First-principles data

B2NP [P-4m2]; PBEsol (remark: doubtful: the gap is so narrow that the bands may be inverted); directional harmonic mean hole mass ⟨1/m$_h$*⟩⁻¹ 0.245 m_e
tetragonal In$_5$Ga$_2$P$_7$ [I$\bar{4}$m2]; r2SCAN; electron effective mass m* 0.09 m_e
trigonal RbLiTeI$_6$ [P312]; r2SCAN; lowest zone-centre optic mode frequency (negative when imaginary) 22.20 1/cm; average high-frequency dielectric constant 4.274; orientationally averaged refractive index in the long-wavelength limit 2.067; linear birefringence (e-ray index minus o-ray index) -0.302
triclinic AlIn$_3$P$_2$AsSb [P1]; HISS (remark: without LO-TO splitting); highest Γ-point phonon frequency 418 1/cm
Ir, +1.6% (111) biaxial strain; optB86b-vdW; atomic volume 15 A^3/atom; vs lab value: unstrained Ir (Fm-3m): volume = 14.15 Å³/atom (diffraction)
monoclinic Pb$_2$Mn$_2$S$_3$Te [Pm]; PBEsol; largest on-site spin moment 3.763 μ_B
MgCd4ZnTe6 [P3m1]; r2SCAN; lattice parameter along the a axis 4.565 Å; length of lattice vector c 22.55 Å; calculated density 5.326 g/cm³; mean nearest-neighbor separation 2.783 Å
tetragonal Ge$_2$SiC [P$\bar{4}$m2], uniaxially strained by +0.75% along [110]; GFN1-xTB (tight binding); N(E) within ~0.2 eV of E$_F$ 0.093 states/eV per atom; total energy per atom referenced to zero strain 0.286 meV/atom; longitudinal stress in uniaxial tension (+) or compression (−) 0.704 GPa